Simulation summary

Formula  Space group  System  Method  Remark  Result  measured
HfTi3Rh4As4  P-43m  -  HSE06  -  volume 17.0 Å³ per atom  -
CuGa$_{2}$LiSe$_{4}$  I-4  -  HSE06  -  theoretical smallest direct gap 2.114 eV  -
Ta2Co2Ir3Rh  Fmmm  -  MACE-MPA-0 (machine-learned potential)  without LO-TO splitting  highest zone-center phonon frequency 250 cm⁻¹  -
Mn3Pt  P4mm  -  PBEsol  not the ground state  volume 12.2 Å³ per atom  Mn3Pt (Pm-3m): volume 14.08 Å³/atom (diffraction)
wurtzite cadmium telluride  P6$_{3}$mc  +0.5% uniaxial strain along [0001]  optB88-vdW  without LO-TO splitting  highest zone-center phonon frequency 138 cm⁻¹  unstrained CdTe (F-43m): highest zone-centre phonon 141 cm⁻¹ (Raman scattering)
Ag$_{2}$InTi  P4mm  -  HSE06  -  formation energy -0.02 eV per atom  -
Ca3SeSi3  Cmmm  -  HSE06  -  theoretical band gap 0.00 eV  -
N$_{2}$Ti$_{3}$  R3m  on the lattice of Hf3N2  r2SCAN  doubtful  resistivity from phonons at 300 K (in the basal plane) 305.3 μΩ cm; resistivity from phonons at 300 K (along c) 336.0 μΩ cm; electron-phonon coupling constant λ 1.688; electrons' mean free path at 300 K 0.794 nm  -